| Formula | Space group | System | Method | Remark | Result | lab value |
|---|---|---|---|---|---|---|
| LaAgAuGa2 | No. 129 | - | DFT (PBEsol) | - | energy of formation -0.55 eV per atom | - |
| Ta2Nb3Ti2 | No. 166 | - | HISS | - | calculated band gap 0.00 eV | - |
| Ni7Cd | No. 225 | - | TM | - | density of states within about 0.2 eV of the Fermi level 1.166 states/eV per atom; spin polarisation near the Fermi level -69.60 %; largest spin moment on one atom 0.629 μB | - |
| BaSr3Pt4Te4 | C2/m | -0.5% uniaxial strain along [010] | MACE-MPA-0 (machine-learned potential) | - | energy relative to the unstrained cell 0.102 meV/atom; uniaxial stress, positive in tension -0.242 GPa | - |
| TiPdNi4 | No. 216 | +2.4% strain applied along the [001] axis | DFT-LDA | - | density of states within about 0.2 eV of the Fermi level 1.093 states/eV per atom | - |
| HfCu6Sb | P4/mmm | on the lattice of HfNi6Sb | N12 | - | density of states within about 0.2 eV of the Fermi level 0.390 states/eV per atom | - |
| BaHOBr | No. 186 | in the SrHOBr lattice | HSE06 hybrid DFT | - | calculated smallest direct gap 6.319 eV | - |
| zinc telluride | No. 186 | - | DFT (PBEsol) | - | volume 27.7 Å³ per atom | ZnTe (F-43m): volume 28.22 Å³/atom (diffraction) |
| MgAl2Se4 | Aem2 | - | MACE-MPA-0 (machine-learned potential) | - | volume 26.1 Å³ per atom | - |
| L12 PuAl3 | - | - | HSE06 hybrid DFT | doubtful: the result may have an error that comes from the set-up or the analysis | largest spin moment on one atom 5.119 μB | - |
| PtNi8 | No. 139 | ferromagnetic order | r2SCAN meta-GGA | - | volume 11.1 Å³ per atom | - |
| Ni3In2Se2 | R-3m | +2% biaxial strain in the (0001) plane, other dimensions held | PBEsol+DMFT | - | largest lasting moment of a d shell in the paramagnet 0.088 μB; largest instantaneous moment of a d shell 0.985 μB; mass enhancement of the quasiparticles 1.335 | - |